First-principles data

According to DFT-PBE, Zr9V4Cr [P63/mmc] has a unit-cell parameter a of 8.913 Å and a lattice constant c of 7.989 Å.
According to SevenNet-l3i5 (machine-learned potential), InAlPSb [P-4m2] (-1% uniaxial strain along [100]) (remark: without LO-TO splitting) has a maximum zone-center phonon frequency (no LO-TO splitting) of 345 1/cm.
According to PBE+D3(BJ), tetragonal Al₅P₄As [I-4, tetragonal] (uniaxial strain ∥ [001]: +2.4%) has a strain-induced change in total energy of 3.131 meV atom⁻¹ and a uniaxial stress (tension positive) of 2.088 GPa.
At the DFT-PBEsol level, CaPbZr2O6 [P4mm] shows a mean atomic volume of 14.2 Å3/atom.
According to LAK, rhombohedral BAlN₂ [R3m, rhombohedral] has a mean atomic volume of 8.3 Å3/atom.
In the lab, Bi4GeTe7 (P-3m1) shows a formation enthalpy of -191 kJ/mol (quantitative DTA). According to r2SCAN+rVV10, trigonal Bi₄GeTe₇ [P-3m1, trigonal] has a formation energy from the elements of -0.22 eV/atom.
At the DFT-PBE level, trigonal Ag₂Sn₃ [P-3m1, trigonal] (-3% [11-20] uniaxial strain, lateral dimensions fixed) shows an avg. NN distance rNN of 2.882 Å, a shortest Sn–neighbor distance in the first coordination shell of 2.868 Å and a maximum distance from Sn to its first-shell neighbors of 3.659 Å.
At the DFT-PBE level, orthorhombic HfWO₄ [Pmn2₁, orthorhombic] (+1.2% equibiaxial strain in (001)) shows a N(E) within ~0.4 eV of EF of 0.385 states/eV per atom, a strain-induced change in total energy of 2.729 meV atom⁻¹ and a mean in-plane stress σ∥ (positive = tensile) of 2.958 GPa.
According to DFT-PBE, a 2D sheet of Bi₃SbSe₆ (remark: doubtful) has an electron affinity (EA) of 5.33 eV.
According to DFT-r2SCAN, CsCl-type HfCo has an isotropic Poisson ratio (VRH) of 0.266, a longitudinal sound velocity vl (polycrystalline) of 4.630 km s⁻¹, a polycrystalline shear wave velocity of 2.615 km s⁻¹ and a Debye temperature from elastic constants of 345.0 K.
As measured, GaSb (F-43m) has a highest zone-centre phonon of 226 cm⁻¹ (by Raman scattering, on a bulk sample). At the DFT-PBE level, gallium antimonide-I (lattice parameters set to AlSb values) (remark: without LO-TO splitting) shows a maximum zone-center phonon frequency (no LO-TO splitting) of 210 1/cm.
When VTe2 (C2/m) is measured, the volume is 24.47 Å³/atom (diffraction). At the PBE+D3(BJ) level, 1T-vanadium ditelluride shows a mean atomic volume of 23.4 Å3/atom.
At the DFT-PBE level, trigonal MgSiN₂ (magnesium silicon nitride) [P3m1, trigonal] shows a frequency of the lowest Γ-point optical mode (negative values denote imaginary frequencies) of 207.7 1/cm and a one-third of the trace of the high-frequency dielectric tensor of 4.750.
When unstrained CoPd (phase not stated) is measured, the saturation moment per atom is 1.16 μB. According to DFT-PBEsol, orthorhombic CoPd [Cmmm, orthorhombic] (uniaxial strain ∥ [001]: +1%) has a net magnetization of 1.08 μB per atom.
According to DFT-PBEsol, tetragonal Cd₂SeS [P-4m2, tetragonal] (uniaxial strain ∥ [100]: +2%) has a calculated band-gap energy of 0.66 eV.
At the MACE-MPA-0 (machine-learned potential) level, trigonal KBa₂Ta₃O₉ [P-3m1, trigonal] shows a C44 of 97.52 GPa, an isotropic Poisson ratio (VRH) of 0.283, a longitudinal sound velocity vl (polycrystalline) of 5.900 km s⁻¹, a polycrystalline shear wave velocity of 3.243 km s⁻¹ and a Debye temperature from elastic constants of 448.8 K.
Experimentally, HfO2 (monoclinic, P21/c) has a formation enthalpy of -1140 kJ/mol (298 K). According to DFT-PBEsol, HfO2 [Pbcn] has a formation energy from the elements of -3.65 eV/atom.
At the HSE06+D3(BJ) level, rhombohedral Bi₂TeI [R-3m, rhombohedral] (-3.6% equibiaxial strain in (0001)) shows a calculated band-gap energy of 0.29 eV.
According to PET-OMAD-S (machine-learned potential), Nb2S5 [I4/mmm] has a C44 of 7.48 GPa.
At the DFT (LDA) level, PbTa4C4Sn [P3m1] shows a N(E) within ~0.2 eV of EF of 0.233 states/eV per atom.
At the DFT (LDA) level, Co2PCl [R3m] (remark: doubtful: it relaxed to a cell whose proportions differ from the given one's by over 8%) shows a mean atomic volume of 15.0 Å3/atom.
In the lab, unstrained RbGeI3 (Pm-3m) shows a volume of 43.07 Å³/atom (diffraction). At the rSCAN level, rhombohedral rubidium germanium iodide [R3m, rhombohedral] (-1.5% equibiaxial strain in (10-10)) shows a mean atomic volume of 43.0 Å3/atom.
According to PET-OMat-S (machine-learned potential), orthorhombic HfSi₂O₆ [C222, orthorhombic] (-2.4% equibiaxial strain in (100)) has a mean atomic volume of 16.8 Å3/atom.
According to optB88-vdW, orthorhombic La₂Ni₅Cu₅ [Amm2, orthorhombic] (-1.5% equibiaxial strain in (001)) has a N(E) within ~0.4 eV of EF of 0.535 states/eV per atom.
According to rev-vdW-DF2, monoclinic SnReSe₄ [P2/m, monoclinic] has a N(E) within ~0.2 eV of EF of 0.676 states/eV per atom, a spin polarization near the Fermi level of 16.66 % and a largest on-site spin moment of 0.712 Bohr magnetons.
At the DFT-PBE level, orthorhombic TaNbSe₅ [Amm2, orthorhombic] (pressure: 1 GPa) shows a mean atomic volume of 28.7 Å3/atom.
In the lab, unstrained CsBr (CsCl type, Pm-3m) shows a band gap of 7.3 eV (mostly low-temperature values). According to DFT-r2SCAN, rock-salt CsBr [Fm-3m] (-4.5% biaxial strain in the (001) plane, other dimensions held) has a calculated band-gap energy of 5.06 eV.
At the DFT-PBEsol level, tetragonal Sr₂RuSnO₆ [I4/m, tetragonal] shows a formation energy from the elements of -2.04 eV/atom.
According to PET-OMat-S+D3(BJ) (machine-learned potential), GaAlN2 [P3m1] has a formation energy from the elements of -1.08 eV/atom.
According to DFT-PBE, BaGaSnH [P3m1] (on the lattice of SrGaSnH) has a frequency of the lowest Γ-point optical mode (negative values denote imaginary frequencies) of 101.9 1/cm.
At the DFT (LDA) level, trigonal La₂O₃ (lanthana) [P-3m1, trigonal] (+1.2% equibiaxial strain in (10-10)) shows a strain-induced change in total energy of 1.702 meV atom⁻¹ and a mean in-plane stress σ∥ (positive = tensile) of 1.571 GPa.
Experimentally, FeSO4 (CrVO4 type, Cmcm) has an ordered moment of 4.1 μB (for Fe). According to DFT-HSE06, α-iron(II) sulfate (FM spin arrangement) has a largest on-site spin moment of 3.723 Bohr magnetons.